{"compound": "HfS2", "system": "free-standing 2D crystal", "method": "LDA (VWN)", "computed band-gap energy [eV]": 1.14}
{"compound": "ordered In0.6Al0.4As0.8Sb0.2", "space_group": "#8", "method": "DFT-HSE06", "computed band-gap energy [eV]": 1.08}
{"compound": "ordered Hf0.75Zr0.25N", "space_group": "#65", "method": "LAK", "computed band-gap energy [eV]": 0.00}
{"compound": "CuHfF6", "space_group": "#2", "system": "+3% [100]/[010] shear strain", "method": "PBE+U", "computed band-gap energy [eV]": 0.00}
{"compound": "Mg4As2O9", "space_group": "#147", "system": "pressurized to 8 GPa", "method": "HSE03", "computed band-gap energy [eV]": 3.08}
{"compound": "Al4As3P", "space_group": "P3m1", "method": "HSE06@PBE", "computed band-gap energy [eV]": 2.35}
{"compound": "ordered Ga0.5Al0.5P0.5Sb0.5", "space_group": "#25", "system": "+6.75% [010]/[001] shear strain", "method": "PW91", "remark": "doubtful: the gap is so narrow that the bands may be crossed or inverted", "computed band-gap energy [eV]": 0.12}
{"compound": "PtSeTe", "space_group": "#156", "system": "pressurized to 0.5 GPa", "method": "PBE+D3(BJ)", "computed band-gap energy [eV]": 0.00}
{"compound": "Ga3AlN4", "space_group": "P3m1", "system": "+3% biaxial strain in the (0001) plane", "experimental value": "Ga3AlN4 (alloy, P63mc): band gap 3.95 eV (film, 106 nm, 300 K, spectroscopic ellipsometry)", "method": "GW (G₀W₀@PBE)", "computed band-gap energy [eV]": 3.14}
{"compound": "NbW2Mo2", "space_group": "#69", "system": "uniaxial ε_[100] = +2%, ε⊥ = 0", "method": "DFT-PBE", "computed band-gap energy [eV]": 0.00}
{"compound": "LiIr6P4", "space_group": "#187", "method": "WC", "computed band-gap energy [eV]": 0.00}
{"compound": "ordered Sn0.5Si0.25Ge0.25Se2", "space_group": "#2", "system": "pressurized to 1 GPa", "method": "revPBE", "computed band-gap energy [eV]": 0.00}